Simulation summary

| crystal | space group | case | theory | remark | bulk modulus [GPa] | experiment |
|---|---|---|---|---|---|---|
| Li-Ag compound LiAg | Pm$\bar{3}$m | on the lattice of MgAg | AM05 | - | 21 | - |
| chalcopyrite silver selenogallate | - | - | PBEsol | - | 61 | bulk modulus = 59.8 GPa (chalcopyrite) |
| Na$_{2}$KSe$_{3}$ (sodium potassium selenide) | Amm2 | - | SevenNet-l3i5 (machine-learned potential) | - | 21 | - |
| AlNP$_{2}$Sb$_{2}$ | P3m1 | - | MACE-MPA-0 (machine-learned potential) | doubtful: it relaxed to a cell whose proportions differ from the given one's by over 8% | 54 | - |
| Ir$_{3}$Si (iridium silicide) | Pm$\bar{3}$m | - | PBE | - | 301 | - |
| ordered Sn$_{0.1}$Si$_{0.9}$ | I$\bar{4}$m2 | - | PET-OMAD-S (machine-learned potential) | - | 80 | - |
| Rb$_{4}$SnS$_{4}$ (rubidium tin sulfide) | P$\bar{4}$3m | - | PET-MAD-S 1.6 (machine-learned potential) | - | 17 | - |
| Sc-Au-Zn compound ScAuZn | Cmcm | - | PBEsol | - | 112 | - |
| CCrHf$_{4}$N$_{4}$ | R3m | - | SevenNet-l3i5 (machine-learned potential) | - | 233 | - |
| ordered Ta$_{0.5}$Nb$_{0.5}$Mo$_{2}$ | F$\bar{4}$3m | - | SevenNet-0 (machine-learned potential) | - | 203 | - |
| B2 rubidium iodide | - | - | PET-OMAD-S (machine-learned potential) | - | 13 | bulk modulus = 10.1 GPa (CsCl structure, high-pressure phase, equation-of-state fit extrapolated to zero pressure, high-pressure X-ray diffraction) |
| indium(II) telluride (InTe) | P6$_{3}$/mmc | - | PBE+D3(BJ) | - | 24 | InTe (I4/mcm): bulk modulus = 28.7 GPa (high-pressure diffraction) |
| boron monophosphide (BP) | P6$_{3}$/mmc | - | LDA | - | 76 | BP (F-43m): bulk modulus = 173 GPa |
| ordered Sr$_{0.5}$Ca$_{0.5}$HfO$_{3}$ | Cmmm | - | PBE | - | 155 | - |
| ordered Cd$_{0.5}$Zn$_{0.5}$In$_{2}$O$_{4}$ | F$\bar{4}$3m | - | PBEsol | - | 145 | - |
| Ni | Fm-3m | - | PBEsol | - | 229 | bulk modulus = 190 GPa (fcc) |